PBEsol run on bismuth sulphide, 2D sheet, ε_biax = +1.2% in plane (remark: without LO-TO splitting) finished: ω_max(Γ) = 256 cm^-1
PET-OMAD-S (machine-learned potential) run on SnGe (P63mc), (11-20)-plane biaxial strain: +2.4% (remark: without LO-TO splitting) finished: ω_max(Γ) = 216 cm^-1
PET-OMat-S (machine-learned potential) run on Co7Ni (Pmm2) (remark: without LO-TO splitting) finished: ω_max(Γ) = 273 cm^-1
PET-OMAD-S (machine-learned potential) run on SiGe (P3m1), external pressure of 2 GPa (remark: without LO-TO splitting) finished: ω_max(Γ) = 488 cm^-1; vs lab value: Si0.5Ge0.5 (diamond-type random alloy, Fd-3m): highest zone-centre phonon 490 cm⁻¹ (film, 300 K, Raman scattering)
PET-OMat-S (machine-learned potential) run on Ge3Si (P-4m2), under uniaxial strain of +2% in the [001] direction, other dimensions fixed (remark: without LO-TO splitting) finished: ω_max(Γ) = 376 cm^-1
PBE run on InAlO3 (R32) (remark: without LO-TO splitting) finished: ω_max(Γ) = 651 cm^-1
GFN1-xTB (tight binding) run on B2NP (R3m) (remark: without LO-TO splitting) finished: ω_max(Γ) = 953 cm^-1
LDA run on Sn2PtS6 (P-3m1) (remark: without LO-TO splitting) finished: ω_max(Γ) = 354 cm^-1
PET-OMat-S (machine-learned potential) run on FeGe2Te2Se (P1) (remark: not the ground state; without LO-TO splitting) finished: ω_max(Γ) = 185 cm^-1
PET-OMAD-S (machine-learned potential) run on ScGeSbTe4 (I-4m2) (remark: without LO-TO splitting) finished: ω_max(Γ) = 188 cm^-1
SCAN run on indium monophosphide (remark: without LO-TO splitting) finished: ω_max(Γ) = 295 cm^-1; vs lab value: highest zone-centre phonon 305 cm⁻¹ (zinc blende, single crystal, 300 K, Raman scattering)
MACE-MPA-0+D3(BJ) (machine-learned potential) run on 2H-gallium(III) antimonide (remark: without LO-TO splitting) finished: ω_max(Γ) = 214 cm^-1; vs lab value: GaSb (zinc blende, F-43m): highest zone-centre phonon 225.6 cm⁻¹ (Raman scattering)
GFN1-xTB (tight binding) run on rock-salt VC (Fm-3m) (remark: without LO-TO splitting) finished: ω_max(Γ) = 429 cm^-1
PBE run on cubic CsO4Cl (F-43m) (remark: without LO-TO splitting) finished: ω_max(Γ) = 1013 cm^-1
PET-OMat-S (machine-learned potential) run on B2 AuMg (remark: without LO-TO splitting) finished: ω_max(Γ) = 188 cm^-1
LDA run on full-Heusler TiRu2Al (remark: without LO-TO splitting) finished: ω_max(Γ) = 337 cm^-1